| Compound | Space group | System | expt. | Theory | Remark | Result |
|---|---|---|---|---|---|---|
| AuAg3 | Pmmn | +2.4% uniaxial strain along [010] | - | EAM (force field) | - | volume per atom 17 Å3/atom |
| TaSiC2 | R3m, No. 160 | - | - | DFT (PBE) | - | heat of formation 0.1 eV/atom |
| Cs2AuGaCl6 | Pmn21, No. 31 | at p = 4 GPa | - | DFT (PBE) | - | volume per atom 26 Å3/atom |
| TaSnSe4 | P2/m, No. 10 | - | - | r2SCAN+rVV10 | - | density of states N(E) averaged over approximately E_F ± 0.2 eV 0.394 states/eV per atom |
| Co6PbSb | P4/mmm, No. 123 | - | - | MACE-MPA-0 (machine-learned potential) | - | frequency of the lowest Γ-point optical mode (negative values denote imaginary frequencies) 50.14 cm-1 |
| K2LaScTe4 | C2/m | - | - | DFT (PBE) | - | volume per atom 37 Å3/atom |
| fluorite TiO2 | Fm-3m | - | - | SCAN | doubtful: it includes the strain energy of another functional's geometry | energy relative to the rutile phase 263.1 meV per atom |
| bcc Th | - | - | volume = 34.71 Å³/atom (diffraction) | r2SCAN meta-GGA | - | volume per atom 32 Å3/atom |
| PbSnSTe | R3m, No. 160 | (0001) in-plane biaxial strain of -1.5% | - | DFT (PBEsol) | - | volume per atom 28 Å3/atom |
| Mo3W5N8 | Cm | - | - | PET-OMat-S (machine-learned potential) | - | heat of formation -0.4 eV/atom |
| RuCuAl4 | Cmmm, No. 65 | (100) in-plane biaxial strain of +2% | - | DFT (PBEsol) | - | density of states N(E) averaged over approximately E_F ± 0.2 eV 0.296 states/eV per atom |
| PbSrHfSnO6 | P4/mmm, No. 123 | - | - | MACE-MPA-0 (machine-learned potential) | - | heat of formation -2.5 eV/atom |